Simulation summary

[r²SCAN] rhombohedral NaHF2 (space group R-3m, No. 166): total (electronic + ionic) dielectric constant = 5.1
[PBE] orthorhombic Sn8AuPd (space group C222, No. 21): volume = 25.6 Å³ per atom
[PBEsol] WSeTe, sheet, +2% biaxial strain in its plane: electron effective mass = 0.33 m_0
[PBE] monoclinic SiC (space group Cm, No. 8): heat of formation = 0.44 eV per atom; vs measured: SiC (phase not stated): formation enthalpy = -65.3 kJ/mol (298 K)
[PET-OMat-S (machine-learned potential)] wurtzite HgTe, keeping the CdTe lattice: G_Hill = 12.40 GPa, polycrystalline Young's modulus (Hill) = 33.01 GPa, elastic tensor component C11 = 51.12 GPa, elastic tensor component C12 = 28.46 GPa, elastic tensor component C13 = 18.65 GPa, elastic tensor component C33 = 58.99 GPa; vs measured: unstrained HgTe (F-43m): shear modulus = 14.7 GPa, Young's modulus = 39.4 GPa (290 K, Hill average from single-crystal stiffnesses)
[r²SCAN] monoclinic Al5NiTi2 (space group P2, No. 3): volume = 15.1 Å³ per atom
[PBEsol] rhombohedral ordered Sn0.5Ge0.5Pb6 (space group R3m, No. 160): volume = 39.3 Å³ per atom
[PBE] Li3TlTe3 (space group Pm-3m), +1% biaxial strain in the (111) plane, other dimensions held: avg. NN distance r_NN = 3.033 angstrom, smallest first-neighbour distance of thallium = 3.033 angstrom, first-shell Tl bond distance (max.) = 3.033 angstrom
[PBE+U] Eu2BN2F (space group Pnma): heat of formation = -1.95 eV per atom
[LDA] hexagonal NbTa2N3 (space group P-62m, No. 189): N(E) within ~0.2 eV of E_F = 0.127 states/eV per atom
[PBE] rhombohedral Ti8C5 (space group R-3m, No. 166), ε_biax = -1.5% in the (0001) plane: out-of-plane strain normal to (0001) = 0.807 %
[TPSS] monoclinic AgIrRu2 (space group C2/m, No. 12) (remark: doubtful: it includes the strain energy of another functional's geometry): heat of formation = 0.40 eV per atom
[PET-OMat-S (machine-learned potential)] orthorhombic ordered AuGaSe0.5Te1.5 (space group Fmm2, No. 42): heat of formation = -0.05 eV per atom
[PBE+rVV10L] monoclinic ordered W0.5Mo0.5SSe (space group Cm, No. 8), ε_biax = -1% in the (100) plane: theoretical energy band gap = 0.76 eV; vs measured: W0.5Mo0.5SSe (alloy, P63/mmc): optical gap = 1.74 eV (nanostructure, UV-Vis absorbance)
[TPSS] tetragonal Sn2NiAuAg4 (space group P-4m2, No. 115) (remark: doubtful): N(E_F) = 0.358 states/eV per atom
[PBEsol] orthorhombic ZnMn2S3 (space group Immm, No. 71), ε_[001] = +4.5%, uniaxial (remark: not the ground state): volume = 15.9 Å³ per atom